Calculated properties

When PON (space group P32) is calculated with HSE06, the formation energy is -1.19 eV/atom. Experiment gives PON (alloy, I-42d) a formation enthalpy of -371.7 kJ/mol (298 K, high-temperature solution calorimetry in sodium molybdate melt).
When KYZnTe3 (space group Cmcm) is calculated with r²SCAN+rVV10, the net magnetic moment is 0.00 μB/atom.
We ran LDA on SrBi2Te4 (space group R-3m) and found that its formation energy is -0.62 eV/atom.
When SrGeS2 (space group P21/m) (temperature: 300) is calculated with Boltzmann equation in PET-MAD (on a structure that the potential relaxed and DFT didn't), the free path beyond which half of the heat is carried at 300 K by the Boltzmann equation in a learned potential is 26.8 nm.
When W2TcSbSe5 (space group Cm) is calculated with optB86b-vdW, the density is 8.58 g/cm³.
We ran r²SCAN+D4 on Si2(CN2)N2 (space group Aea2) and found that its holes' least distance to the next band, among the states near their edge is 0.00 eV, its hole mass in the lightest direction is 2.16 mₑ, its hole mass in the heaviest direction is 6.68 mₑ and its holes' distance to the next band at their edge is 0.28 eV.
When MgGa2Te4 (space group I-4) is calculated with rev-vdW-DF2, the net magnetic moment is 0.00 μB/atom.
We ran Boltzmann equation in r²SCAN on Cs6WO6 (space group R-3) and found that its mean lattice thermal conductivity at 300 K by the Boltzmann equation in r2SCAN is 1.24 W/(m K), its ratio of the best direction's lattice thermal conductivity to the worst's at 300 K by the Boltzmann equation in r2SCAN is 1.45 and its lattice thermal conductivity in its worst direction at 300 K by the Boltzmann equation in r2SCAN is 0.95 W/(m K).